La2TaVO6 (#14) by DFT-r2SCAN => ΔHf -3.23 eV/atom
K15CuSi16O16N16 (#1) by DFT-r2SCAN => ΔHf -1.82 eV/atom
Ti4Ta2Sn3C4 (#194) by DFT-r2SCAN => ΔHf -0.73 eV/atom
TaMnCo2 (Fm-3m) by DFT-r2SCAN => ΔHf -0.29 eV/atom
CsAlTaSi2N5 (P3m1) by r2SCAN+rVV10 => ΔHf -1.23 eV/atom
WReAl2B2 (#38) by DFT-r2SCAN => ΔHf -0.25 eV/atom
NaYMgWO6 (#4) by r2SCAN+U => ΔHf -2.92 eV/atom
rhombohedral tungsten disulfide by vdW-DF-cx => ΔHf -0.91 eV/atom [experiment: WS2 (P63/mmc): formation enthalpy = -259.4 kJ/mol (thermochemical tables)]
Tl2UCl5 (#62) by r2SCAN+rVV10 => ΔHf -1.81 eV/atom
Rb4Tl2PbHg8CdS16 (F222) by DFT-r2SCAN => ΔHf -0.54 eV/atom
SrPtC4 (P6/mmm) by DFT-r2SCAN => ΔHf -0.25 eV/atom
Hf2TeI2 (R3m) by rev-vdW-DF2 => ΔHf -0.69 eV/atom
CsCl-type IrAl by DFT-r2SCAN => ΔHf -1.04 eV/atom [experiment: formation enthalpy = -185.5 kJ/mol (powder, direct synthesis calorimetry)]
Pt3In5 (#12) by DFT-r2SCAN => ΔHf -0.58 eV/atom
Ru3B (#193), spin polarization neglected by DFT-r2SCAN => ΔHf 0.06 eV/atom
Hf2MoC3 (#194) by DFT-r2SCAN => ΔHf -0.79 eV/atom